Computed values

formula	symmetry	case	theory	remark	result	observed
orthorhombic SrCu2O3	Cmmm	-	SCAN+rVV10	-	electronic density of states near the Fermi level (within about 0.4 eV) 0.304 states/eV per atom	-
Hf4Nb3WC6	P1	-	PET-OMAD-S (machine-learned potential)	-	Hill shear modulus 149.2 GPa; VRH-averaged elastic modulus E 363.3 GPa; max. Γ phonon freq. (computed cell) 682.9 cm-1; mixing energy relative to Hf2W2C3 and Hf2Nb2C3 in the C2/m structure -5.150 meV atom⁻¹; VRH Poisson's ratio 0.217; polycrystalline longitudinal sound velocity 6.012 km s⁻¹	-
(010) orthorhombic MgPd2 surface	Pnma	8.2 Å slab	HSE06 hybrid DFT	-	calculated band gap 0.00 eV	-
LaRhPdSbAs	-	(100) film, ≈9-Å-thick layer, indices in the ordered crystal's lattice basis	r2SCAN meta-GGA	-	electronic density of states near the Fermi level (within about 0.2 eV) 0.540 states/eV per atom	-
tetragonal MnCo7	P4/mmm	neutral manganese monovacancy (VMn), Co-rich case, periodic cell with 32 atoms	PET-OMat-S (machine-learned potential)	-	formation enthalpy 2.13 eV	-
hexagonal NbMoSe2Te2	P-6m2	tantalum-for-niobium substitution (TaNb), substituted fraction x = 1/4	r2SCAN meta-GGA	doubtful: it includes the strain energy of another functional's geometry	substitution energy 0.10 eV	-
monoclinic Mg2Cd3Zn3S8	Pm	-	r²SCAN+D3(BJ)	-	calculated widest band gap in the vicinity of the Fermi level 2.312 eV; calculated energy gap between occupied and unoccupied states 2.312 eV	-
tetragonal ScHfTaO6	P42nm	neutral scandium monovacancy (VSc), supercell of 36 atoms	HSE06 hybrid DFT	-	calculated widest band gap in the vicinity of the Fermi level 2.687 eV; calculated energy gap between occupied and unoccupied states 0.000 eV; net spin magnetic moment per cell 3 μ_B; max. atomic spin moment ms 0.520 μ_B	-
orthorhombic HfAgZn14	Amm2	neutral zinc monovacancy (VZn) (next to 14 Zn), supercell of 32 atoms	v2-sregTM	-	electronic density of states near the Fermi level (within about 0.4 eV) 0.303 states/eV per atom	-
CdSe	Fm-3m	Y substituting for Cd, 1 in 16	BEEF-vdW	-	electronic density of states near the Fermi level (within about 0.4 eV) 0.065 states/eV per atom	-
(101) tetragonal YFeB surface	P4/nmm	12.7 Å slab	DFT (PBEsol)	-	electron work function 4.25 eV	-
(100) tetragonal FeRh2Sn surface	I4/mmm	6.1 Å slab	HSE03	doubtful: it includes the strain energy of another functional's geometry	surface energy per unit area 1.77 J/m2	-
tetragonal PdGaAl	I4mm	-	OFR2	-	electronic density of states near the Fermi level (within about 0.2 eV) 0.235 states/eV per atom; average Fermi velocity 10.17 10⁵ m/s	-
monoclinic Ta4NbMo2C7	Cm	-	r2SCAN meta-GGA	-	electronic density of states near the Fermi level (within about 0.4 eV) 0.383 states/eV per atom	-
double perovskite La2CoPtO6	-	-	DFT (PBEsol)	-	max. atomic spin moment ms 2.354 μ_B	ordered moment 2.8 μB (monoclinic double perovskite, for Co, 12 K, neutron powder diffraction)
(100) tetragonal VSiSb surface	P4/nmm	7.0 Å slab	HSE06 hybrid DFT	-	calculated band gap 0.00 eV	-